Computed values

Calculations on hexagonal NiLa$_{4}$Sb$_{5}$ (space group No. 194) with r2SCAN+rVV10 yield a calculated bandgap energy of 0.0 eV.
Calculations on orthorhombic CoBi$_{2}$O$_{4}$ (space group No. 70) with HSE06 yield a calculated bandgap energy of 1.8 eV.
Calculations on monoclinic Pt$_{4}$Zr$_{3}$Sb$_{4}$ (space group No. 7) with HSE06 with spin-orbit coupling yield a calculated bandgap energy of 1.1 eV.
Calculations on CrTeI (space group P41212) with HSE06 yield a calculated bandgap energy of 0.5 eV.
With r2SCAN, we obtain for SrAgNbO4 (space group Imma) a calculated bandgap energy of 1.6 eV.
Calculations on rhombohedral InCmO$_{3}$ (space group No. 161) with HSE06 yield a calculated bandgap energy of 3.6 eV.
With HSE06, we obtain for triclinic BeMg$_{4}$Si$_{5}$F$_{30}$ (space group No. 1) a calculated bandgap energy of 10.0 eV.
With HSE06, we obtain for monoclinic NaC$_{4}$O$_{3}$N$_{2}$H$_{4}$Br (space group No. 15) a calculated bandgap energy of 4.4 eV.
With HSE06, we obtain for monoclinic BaB$_{3}$C$_{2}$N (space group No. 15) a calculated bandgap energy of 0.0 eV.
Calculations on orthorhombic potassium fluoroselenite (space group No. 62) with r2SCAN yield a calculated bandgap energy of 3.3 eV.
With r2SCAN, we obtain for monoclinic VNbO$_{5}$ (space group No. 9) a calculated bandgap energy of 2.4 eV.
With r2SCAN+U, we obtain for monoclinic V$_{2}$SiO$_{6}$ (space group No. 12) a calculated bandgap energy of 2.0 eV.
Calculations on triclinic MnCuO$_{3}$ (space group No. 1) with r2SCAN+U yield a calculated bandgap energy of 0.5 eV.
Calculations on monoclinic Ca$_{5}$B$_{3}$O$_{9}$F (space group No. 8) with r2SCAN yield a calculated bandgap energy of 4.9 eV.
Calculations on InGaS3 (space group Cc) with r2SCAN yield a calculated bandgap energy of 1.8 eV. In the lab, InGaS3 (P61) shows a band gap of 2.73 eV (imaging spectroscopic ellipsometry).
Calculations on cubic SrKCsSi$_{4}$ (space group No. 198) with HSE06 yield a calculated bandgap energy of 2.3 eV.
Calculations on Co4GeSi3 (space group R3) with r2SCAN yield a calculated bandgap energy of 0.0 eV.
With DD-RSH-CAM with spin-orbit coupling, we obtain for tetragonal ordered GaSb$_{0.5}$P$_{0.5}$ (space group No. 122) a calculated bandgap energy of 1.5 eV.
Calculations on orthorhombic germanium diselenide (space group No. 26) (treated as non-magnetic) with r2SCAN+rVV10 yield a calculated bandgap energy of 0.8 eV. In the lab, GeSe2 (amorphous) shows an optical gap of 2.18 eV (298 K, Tauc gap).
Calculations on KLiLa5MoTc4O18 (space group P21) with HSE06 yield a calculated bandgap energy of 1.4 eV.
With r2SCAN, we obtain for orthorhombic In$_{2}$CuSi$_{2}$N$_{5}$ (space group No. 60) a calculated bandgap energy of 1.2 eV.
Calculations on monoclinic VAl$_{2}$MnS$_{5}$ (space group No. 6) with HSE06 yield a calculated bandgap energy of 1.7 eV.
With r2SCAN, we obtain for tetragonal Mn$_{3}$MoC (space group No. 115) a calculated bandgap energy of 0.0 eV.
With r2SCAN, we obtain for hexagonal Ru$_{2}$FeB (space group No. 187) a calculated bandgap energy of 0.0 eV.
Calculations on rhombohedral RuCr$_{6}$ (space group No. 148) with r2SCAN yield a calculated bandgap energy of 0.0 eV.
With an optimally tuned hybrid with spin-orbit coupling, we obtain for KSbTe2 (space group C2/c) a calculated bandgap energy of 1.4 eV.
With r2SCANh, we obtain for triclinic AuCdS$_{2}$ (space group No. 2) a calculated bandgap energy of 1.1 eV.
With HSE06, we obtain for tetragonal GaCsTe$_{2}$ (space group No. 122) a calculated bandgap energy of 2.1 eV.
Calculations on tetragonal FeMn$_{4}$Cr$_{5}$H$_{10}$ (space group No. 83) with r2SCAN yield a calculated bandgap energy of 0.0 eV.
With r2SCAN, we obtain for TaRh3Ge (space group Pnma) a calculated bandgap energy of 0.0 eV.
Calculations on monoclinic CdNa$_{4}$O$_{3}$ (space group No. 9) with HSE06 yield a calculated bandgap energy of 2.4 eV.
With HSE06, we obtain for orthorhombic ordered In$_{0.25}$Ga$_{0.75}$N (space group No. 26) a calculated bandgap energy of 2.2 eV. When In0.25Ga0.75N (alloy, wurtzite, P63mc) is measured, the band gap is 2.71 eV (film, spectroscopic ellipsometry).